DFT results

Task: estimate the GGA-PBEsol result for AlIn₂P₃ in P3m1, no. 156.
Answer: Debye temperature derived from elastic moduli 342.3 K

Q: What does PET-OMAD-S (machine-learned potential) give for CuPt in P4/mmm?
A: The Debye temperature derived from elastic moduli is 278.1 K.
Measurements on CuPt (R-3m) find a Debye temperature of 313.6 K (calorimetric, specific heat below 30 K).

Q: What does r²SCAN give for NaTl-type LiZn in Fd-3m?
A: The Debye temperature derived from elastic moduli is 364.5 K.

Q: What does GGA-PBEsol give for AlGa₂N₃ in I4̄m2, no. 119?
A: The Debye temperature derived from elastic moduli is 682.3 K.

Task: estimate the GGA-PBEsol result for LuRbTe₂ in R3̄m, no. 166.
Answer: Debye temperature derived from elastic moduli 177.2 K

Q: What does r²SCAN give for CaF2-type Ga₂Au (at the lattice parameters of PtGa₂)?
A: The Debye temperature derived from elastic moduli is 170.2 K.
Experimentally, unstrained Ga2Au (Fm-3m) has a Debye temperature of 192 K (calorimetric, specific heat at 1.4-4.2 K).

Task: estimate the GGA-PBEsol result for Co₂RuMo in P4/mmm, no. 123.
Answer: Debye temperature derived from elastic moduli 569.4 K

Q: What does GGA-PBEsol give for tetragonal TiH₂ (12 GPa)?
A: The Debye temperature derived from elastic moduli is 544.3 K.